DFT results

formula  symmetry  case  experiment  functional  remark  result
MoPt2-type VPt2  -  -2.25% biaxial strain parallel to (010)  -  r2SCAN  -  maximum first-shell V–neighbour separation r_max 2.759 Å; lattice strain perpendicular to the (010) planes 2.652 %
ordered Mg0.5Hg0.5SnAs1.5P0.5  #1  -  -  LDA  -  V/N 26.3 Å3/atom
K2Ca2BiAs  #99  -  -  HSE06  -  calculated E_gap 1.63 eV
barium molybdate(VI)  #11  -  -  PBEsol  -  average high-frequency dielectric constant 3.554; orientationally averaged refractive index in the long-wavelength limit 1.885
Ag3AlGa2O6  #12  -  -  HSE06  doubtful: it includes the strain energy of another functional's geometry  E_mix (ref. AgAlO2 and AgGaO2, both R-3m) 4.367 meV per atom
Sc2ZnAg  #225  -  -  HSE06  -  calculated E_gap 0.00 eV
TiZnGe  #187  -  -  HSE06  doubtful: it relaxed to a cell whose proportions differ from the given one's by over 8%  V/N 15.2 Å3/atom
AgAlSeS  I212121  -  -  r2SCAN  -  hole effective mass m_h* harmonically averaged over directions 1.045 mₑ; largest normal-mode wavenumber at the simulation cell's Brillouin-zone center 429.5 cm^-1; E_mix (ref. AgAlSe2 and AgAlS2, both I-42d) 4.512 meV per atom
dilithium peroxide  #12  uniaxially strained by -3.6% along [010]  unstrained LiO (P63/mmc): volume = 8.47 Å³/atom (diffraction)  r2SCAN  -  V/N 8.6 Å3/atom
TiTa2V3N6  P3m1  on the lattice of TiTa2Nb3N6  -  r2SCAN  -  N(E) within ~0.4 eV of E_F 0.231 states/eV per atom; degree of spin polarisation around E_F -26.83 %; maximum local spin moment 0.578 μ_B
ordered In0.6Ga0.4As0.8Sb0.2  #160  +2% biaxial strain parallel to (0001)  -  BEEF-vdW  -  lowest optical-branch frequency at the BZ center (negative for an imaginary mode) 27.77 cm^-1
TlGaSSe  P63mc  +3.6% biaxial strain in the (0001) plane  -  rVV10  -  strain-induced change in total energy 14.21 meV per atom; direction-averaged in-plane stress σ_ip (positive for tension) 2.160 GPa
rutile ruthenium oxide  -  +2% biaxial strain parallel to (110)  unstrained RuO2 (P42/mnm): volume = 10.46 Å³/atom (diffraction)  MACE-MPA-0 (machine-learned potential)  -  V/N 11.2 Å3/atom
LuRh2PtB  #123  -  -  PBEsol  -  V/N 14.3 Å3/atom
D022 NbPd3  #139  -1% biaxial strain parallel to (110)  unstrained NbPd3 (I4/mmm): volume = 14.90 Å³/atom (diffraction)  HSE06  -  V/N 14.9 Å3/atom
InAl2N3  P-3m1  at 1.5 GPa  -  r2SCAN  -  V/N 9.6 Å3/atom